DFT results

MACE-MPA-0 (machine-learned potential) gives BiPtTe (space group Pmn2<sub>1</sub>, #31) a ΔE<sub>f</sub> of -0.4 eV atom⁻¹.

MACE-MPA-0 (machine-learned potential) gives MnP-type WP a V/N of 15 Å³ per atom. When WP (Pnma) is measured, the volume is 14.39 Å³/atom (diffraction).

PBEsol predicts that ordered MgSe<sub>0.5</sub>Te<sub>0.5</sub> (space group R-3m, #166) (under 4 GPa pressure) (remark: without LO-TO splitting) has a top zone-centre optical mode of 323 cm⁻¹.

PBEsol gives NiTa<sub>3</sub> (space group Pm-3n, #223) (keeping the Ta<sub>3</sub>Pd lattice) an electronic density of states near the Fermi level (within about 0.2 eV) of 1.032 states/eV per atom and a highest spin magnetic moment among all atomic sites of 0.000 μB.

HSE06 gives GaAg<sub>2</sub>BSSe<sub>3</sub> (space group P1, #1) (-1% (001) biaxial strain) a calculated band gap of 2.2 eV.

PBEsol gives PtNiRu<sub>2</sub>O<sub>8</sub> (space group Immm, #71) a lowest zone-centre optic mode frequency (negative when imaginary) of 124.0 cm⁻¹.

PET-MAD-S 1.6 (machine-learned potential) gives ScKGeBr<sub>3</sub>Cl<sub>3</sub> (space group P1, #1) a ΔE<sub>f</sub> of -1.8 eV atom⁻¹.

PBEsol gives Mg2Hg3Zn3Se8 (space group P3m1) a G<sub>Hill</sub> of 16.74 GPa, a Young's modulus (Voigt–Reuss–Hill average) of 45.47 GPa, a single-crystal elastic constant C11 of 75.00 GPa, a single-crystal elastic constant C12 of 43.15 GPa, a single-crystal elastic constant C13 of 37.71 GPa and a single-crystal elastic constant C33 of 95.02 GPa.

PBEsol predicts that NbTa<sub>3</sub>CN<sub>3</sub> (space group Pm, #6) has a ΔE<sub>f</sub> of -1.1 eV atom⁻¹.

BEEF-vdW gives GaNi<sub>4</sub>Sc (space group Cmmm, #65) an electronic density of states near the Fermi level (within about 0.2 eV) of 0.631 states/eV per atom.

PBEsol gives NbFePb<sub>2</sub>O<sub>6</sub> (space group P4/mmm, #123) an electronic density of states near the Fermi level (within about 0.2 eV) of 0.326 states/eV per atom, a spin polarization P close to the Fermi level of -47.06 % and a highest spin magnetic moment among all atomic sites of 2.889 μB. Experimentally, PbFe0.5Nb0.5O3 (alloy, rhombohedral perovskite, R3) has an ordered moment of 2.55 μB (polycrystal, for Fe, 4.2 K, neutron diffraction).

PET-MAD-S 1.6 (machine-learned potential) gives δ-WC (+1.5% (11-20) biaxial strain) a lowest zone-centre optic mode frequency (negative when imaginary) of 546.5 cm⁻¹.

LDA gives InSbTe<sub>2</sub> (space group P4/mmm, #123) a V/N of 30 Å³ per atom.

r2SCAN predicts that M'-type TaGdO<sub>4</sub> ([010]–[100] shear strain: +3%) (remark: without LO-TO splitting) has a top zone-centre optical mode of 809 cm⁻¹.

r2SCAN predicts that Mo<sub>2</sub>ZrSiC<sub>4</sub> (space group P3m1, #156) has a length of lattice vector a of 3.429 Å, a cell parameter along the c axis of 10.13 Å, a crystallographic density D<sub>x</sub> of 5.784 g/cc and a nearest-neighbor distance averaged over all atoms of 1.984 Å.

PBEsol predicts that Ga<sub>3</sub>Y<sub>6</sub>Mg<sub>2</sub>Si (space group I4mm, #107) (-2.4% (001) biaxial strain) (remark: without LO-TO splitting) has a top zone-centre optical mode of 248 cm⁻¹.